Computed values

PBEsol run on Ba1 F6 Ge1 in R3̄, #148 (remark: doubtful) finished: volume = 16.2 Å³/atom; vs measured: Ba1 F6 Ge1 (R-3m): volume = 13.63 Å³/atom (diffraction)
PBEsol run on In2 Li1 Nb1 O6 in R3, #146 finished: volume = 12.1 Å³/atom
r²SCAN+rVV10 run on Ge1 S1 Sb4 Te6 in P3̄m1, #164 finished: volume = 30.5 Å³/atom
LAK run on C1 Ga1 Hf2 in P6₃/mmc, #194 finished: volume = 16.6 Å³/atom
r2SCAN run on Cs1 F4 Tl1 Zn1 in I4mm, #107 finished: volume = 18.2 Å³/atom
PBEsol run on rock-salt TiN in Fm-3m, +0.5% biaxial strain in the (001) plane finished: volume = 9.4 Å³/atom; vs measured: unstrained TiN (Fm-3m): volume = 9.49 Å³/atom (diffraction)
r2SCAN run on Ga1 In3 Mg2 O8 in R3̄m, #166, -2.4% isotropic strain within the (112̄0) plane finished: volume = 11.8 Å³/atom
r²SCAN+SOC run on TaPt in Cmcm, -1.5% biaxial strain in the (010) plane finished: volume = 16.3 Å³/atom